DFT results

compound & symmetry & system & functional & remark & net magnetic moment μ [μ_B/atom] & experimental value \\
\hline
CsCl-type NiMn (110) & - & film thickness 10.3 Å & vdW-DF-cx & - & 2.15 & - \\
V2TaNbO8 & Imm2, #44 & - & PBE+U & - & 0.33 & - \\
VSnSe4 & P2/m, #10 & - & PBE+D3(BJ) & - & 0.14 & - \\
HFeSe2 & Pnnm, #58 & - & GGA-PBE & - & 0.23 & - \\
Fe2CoNi (110) & P4/mmm, #123 & film thickness 6.1 Å & GGA-PBEsol & doubtful: the cell's symmetry or starting geometry may have kept it from a lower structure & 2.00 & - \\
IrCoCdSi & P4mm & (110) surface, 6.0 Å film & GGA-PBEsol & - & 0.16 & - \\
orthorhombic CrI2 & - & atomically thin sheet, number of layers: 4 & DFT-LDA & doubtful & 1.33 & - \\
Mg3NiO4 & Pm-3m, #221 & - & GGA-PBEsol & not the ground state; doubtful & 0.05 & - \\
MnCoSn2 & Fm-3m, #225 & - & GGA-PBEsol & not the ground state & 0.68 & - \\
Mn2NiZn & P4/mmm & (110) surface, 6.2 Å film & GGA-PBE & - & 2.05 & - \\
Co2Cu & P2/m, #10 & - & rev-vdW-DF2 & - & 1.06 & - \\
FeRu & Fd-3m, #227 & - & r²SCAN+rVV10 & not the ground state & 1.16 & - \\
ScCoRh & Imma, #74 & - & GGA-PBE & doubtful & 0.22 & - \\
Nb2CrFe (110) & P4/mmm, #123 & film thickness 6.5 Å & GGA-PBEsol & - & 0.44 & - \\
VCoPd3Ni3 & P-4m2, #115 & - & PW91 & - & 0.42 & - \\
CoCu (10-10) & P6_3/mmc, #194 & film thickness 6.5 Å & GGA-PBEsol & - & 0.84 & - \\
Nb2WVO8 & Cmm2, #35 & - & HSE & not the ground state & 0.24 & - \\
CoCrSi2 (001) & P2_1, #4 & film thickness 4.6 Å & GGA-PBE & - & 0.75 & - \\
Nb & - & slab model of the (001) surface, t ≈ 12 Å, outermost Nb atoms replaced with Mo & GGA-PBE & doubtful & 0.14 & - \\
FeB & - & slab model of the (001) surface, t ≈ 7 Å, outermost B atoms replaced with Ga & PW91 & - & 0.69 & - \\
Mg2Mn3O8 & C2/m, #12 & - & GGA-PBEsol & - & 0.69 & - \\
L12 Fe3Ga & Pm-3m & - & GGA-PBEsol & - & 1.71 & - \\
Fe3Ni2 & C2/m, #12 & - & r²SCAN+rVV10 & - & 1.95 & Fe0.6Ni0.4 (alloy, Fm-3m): saturation moment per atom = 1.8 μB (experimental value quoted from Swartzendruber et al.) \\
NbSi2 & - & (0001) film, about 9 Å thick, with Cr for the outermost Nb & r²SCAN & - & 0.47 & - \\
L10 CoPt (101) & P4/mmm, #123 & film thickness 10.9 Å & WC & - & 1.15 & - \\
MnAu2 (001) & I4/mmm, #139 & film thickness 17.4 Å & r²SCAN & - & 1.46 & - \\
CuCrBr4 & P2/m, #10 & - & rVV10 & - & 0.50 & - \\
MgCuAl2 & - & slab model of the (001) surface, t ≈ 14 Å, outermost Al atoms replaced with Ti & DFT-LDA & - & 0.13 & - \\
CoCuAl (110) & F-43m, #216 & film thickness 9.8 Å & GGA-PBEsol & - & 0.30 & - \\
fcc Ni (001) & - & film thickness 8.8 Å & vdW-DF-cx & - & 0.66 & - \\
Fe2Si & P-3m1, #164 & - & DFT-LDA & - & 0.71 & - \\
MnBi2Se2Te2 & R3m, #160 & atomically thin sheet, number of layers: 2 & DFT-LDA & - & 0.71 & - \\